chalcopyrite MgSiN2, +4.5% [110] uniaxial strain / HSE06+BSE / n(589 nm) with excitonic effects 2.153
half-Heusler PtTiGe, under 12 GPa pressure / evGW0@r²SCAN / computed minimum vertical band gap 2.493 eV
In2GaZnAu4Ba2 (C222), +2% (001) biaxial strain / PBEsol / mean atomic volume 24 Å³ per atom
In2S3 (Imm2) / r2SCAN / computed band gap 1.3 eV; vs lab value: In2S3 (β, I41/amd): band gap = 2.1 eV (indirect)
Au3W (Pmmm), using the WPt3 cell parameters / optB86b-vdW / density of states within about 0.2 eV of the Fermi energy 0.550 states/eV per atom / mean magnitude of the group velocity on the Fermi surface 4.558 10⁵ m/s
FeB2 (Pmmn) / HSE06 / formation energy per atom 0.2 eV per atom
SbBr3 (P-1), at 1 GPa / HSE06+D3(BJ) / wavenumber of the lowest-lying optical phonon at the Brillouin zone centre (negative if imaginary) 50.14 cm^-1
Sc4Te3 (R-3m) / r²SCAN+rVV10 / computed band gap 0.0 eV
HgMgNa2F6 (R3) / PBEsol / computed minimum vertical band gap 3.027 eV
HfFe4Pd (F-43m), +6.75% shear strain between [110] and [001] / r2SCAN / density of states within about 0.2 eV of the Fermi energy 0.694 states/eV per atom / spin polarization ratio near the Fermi energy -62.95 % / largest single-site spin moment (m_max) 2.696 Bohr magnetons / energy difference ΔE with respect to the unstrained lattice 17.92 meV per atom / σ_shear 6.282 GPa
Ag3Sb (Pmmn), +2.25% (010) biaxial strain / vdW-DF-cx / wavenumber of the lowest-lying optical phonon at the Brillouin zone centre (negative if imaginary) 46.95 cm^-1
MgHgTe2 (P-4m2) / LDA / excess enthalpy over a mechanical mixture of F-43m HgTe and F-43m MgTe 13.69 meV per atom
Sr2SeH2 (I4/mmm) / LMBJ / electron effective mass m* 0.54 m_0
alpha-GaCuO2, under 10 GPa pressure / HSE06 / computed band gap 2.7 eV; vs lab value: GaCuO2 (R-3m) at ambient pressure: band gap = 2.55 eV (powder, optical absorption)
GaAl2As2Sb (I-4m2), +2.25% uniaxial strain along [100], other dimensions held / PBEsol+D3 / computed band gap 0.7 eV
MnVAs (P4/nmm) / PBEsol / density of states within about 0.4 eV of the Fermi energy 0.756 states/eV per atom / largest single-site spin moment (m_max) 2.845 Bohr magnetons
LuNbSe4 (C2/c) / PBEsol / B0 70 GPa
CaH2 (Fm-3m) / PBEsol+D3 / E − E(Pnma) 63.22 meV per atom
Sn2Nb (I4/mmm) / LDA / density of states within about 0.2 eV of the Fermi energy 0.398 states/eV per atom / mean magnitude of the group velocity on the Fermi surface 5.733 10⁵ m/s
double perovskite NbLa2LiO6, strained +3% in shear between [001] and [010] / BEEF-vdW / computed band gap 3.4 eV
Co2YGe2 (I4/mmm), -3% (001) biaxial strain / r2SCAN / computed band gap 0.0 eV
Sr3Ca3GeS8 (R-3m) / r2SCAN / directional harmonic mean hole mass ⟨1/mh*⟩⁻¹ 0.616 m_0
ZrSn2S6 (R-3) / r²SCAN+D3(BJ) / mean atomic volume 23 Å³ per atom
YAgAl (P-62m) / SevenNet-0 (machine-learned potential) / G_Hill 17.43 GPa / VRH Young's modulus 48.40 GPa / elastic tensor component C11 93.12 GPa / elastic tensor component C12 56.17 GPa / elastic tensor component C13 64.20 GPa / elastic tensor component C33 96.12 GPa
Sn2Ta (I4/mcm) / LDA / density of states within about 0.4 eV of the Fermi energy 0.581 states/eV per atom
fluorite-type Sn2Pt / r2SCAN / density of states within about 0.2 eV of the Fermi energy 0.317 states/eV per atom / mean magnitude of the group velocity on the Fermi surface 9.340 10⁵ m/s / polarization-averaged intraband plasma energy 5.896 eV / direction-averaged ρλ 14.61 10⁻¹⁶ Ω m²
Ru3Ti3BP2 (P-62m) / r2SCAN / mean atomic volume 13 Å³ per atom
CdAgPdHf (F-43m) / r2SCAN / crystallographic density Dx 11.68 g/cm3 / mean NN distance 2.857 angstrom / cell length a 6.598 angstrom / avg. NN distance at the Cd site (8 neighbors) 2.857 angstrom
InNi3 (P63/mmc), (11-20)-plane biaxial strain: +4.5%, cell clamped out of plane / PET-OMat-S (machine-learned potential) (remark: without LO-TO splitting) / maximum zone-center phonon frequency (no LO-TO splitting) 222 cm^-1
ordered MoSi0.5Ge0.5 (Cmmm) / HSE06 / density of states within about 0.2 eV of the Fermi energy 0.661 states/eV per atom / mean magnitude of the group velocity on the Fermi surface 6.470 10⁵ m/s
AsS2 (C2/m), using the SbS2 cell parameters / r²SCAN+D3(BJ) (remark: without LO-TO splitting) / maximum zone-center phonon frequency (no LO-TO splitting) 486 cm^-1
Sc2O2Te (P-3m1) / HSE06 (remark: doubtful) / computed band gap 0.4 eV